| crystal | symmetry | system | functional | calculated smallest direct gap [eV] | experiment |
|---|---|---|---|---|---|
| Al2AsSb | P-4m2, tetragonal | - | HSE06 hybrid DFT | 1.323 | - |
| Tl3TaO4 | I-43m, cubic | - | DFT-LDA | 2.724 | - |
| wurtzite zinc telluride | - | - | HSEsol | 2.165 | ZnTe (P63mc): band gap 2.3 eV (nanostructure, micro-photoluminescence of single nanowires at room temperature) |
| SnZnO2 | I-42d, tetragonal | - | mBJ | 0.639 | - |
| CsCaH3 | Pm-3m | - | DFT (PBEsol) | 2.882 | - |
| zinc-blende boron monoarsenide | - | +3.6% strain along [111], no Poisson relaxation | HSE06@PBE | 3.427 | unstrained BAs (F-43m): smallest direct gap 4.12 eV (298 K, ellipsometry) |
| BeZnSe2 | R3m, rhombohedral | - | DFT (PBE) | 2.351 | - |
| rock-salt lead monotelluride | - | biaxially strained by +1.5% in the (001) plane | PBE0 | 1.653 | unstrained PbTe (rocksalt, Fm-3m): smallest direct gap 0.32 eV (300 K) |
| Ca2ZnN2 | I4/mmm | -0.8% biaxial strain in the (001) plane | HSE06@PBE | 2.004 | unstrained Ca2ZnN2 (crystalline Ca2ZnN2, I4/mmm): smallest direct gap 1.9 eV (powder) |
| In2AlSb3 | I-4m2 | - | GW (G0W0@PBEsol) | 0.766 | - |
| antifluorite dirubidium sulfide | Fm-3m, cubic | biaxially strained by -1.6% in the (001) plane | PBE0@PBE | 4.263 | - |
| NaNCSe | R3m, rhombohedral | - | PBE0 | 5.185 | - |
| brucite MgH2O2 | - | under an applied pressure of 1.5 GPa | PBEsol+D3(BJ) | 4.719 | - |
| copper indium ditelluride | I-42d, tetragonal | under an applied pressure of 3 GPa | DFT (PBEsol) | 0.219 | CuInTe2 (I-42d) at ambient pressure: band gap 0.95 eV |
| BeZnS2 | P6_3mc, hexagonal | - | HSE06@PBE | 4.503 | - |
| rhombohedral germanium(II) telluride | - | under an applied pressure of 1 GPa | HSE06@PBE | 0.944 | - |
| antifluorite dilithium telluride | Fm-3m, cubic | - | DFT (PBEsol) | 3.130 | - |
| B3N2P | I-4m2, tetragonal | - | DFT (PBE) | 1.589 | - |
| Al3AsSb2 | I-4m2 | - | DFT-LDA | 0.863 | - |
| wurtzite ZnS | P63mc | +0.75% biaxial strain in the (0001) plane | DFT (PBEsol) | 2.142 | unstrained ZnS (2H, P63mc): band gap 3.91 eV (2 K, gap at Gamma) |
| defect chalcopyrite cadmium gallium telluride | - | - | DFT (PBE) | 1.023 | - |
| InGaAlP3 | P3m1, trigonal | +2.4% [0001] uniaxial strain | DFT-LDA | 1.033 | - |
| K2PtC2 | P-3m1, trigonal | - | mBJ | 1.483 | - |
| GaBP2 | P3m1, trigonal | under an applied pressure of 3 GPa | DFT-LDA | 1.089 | - |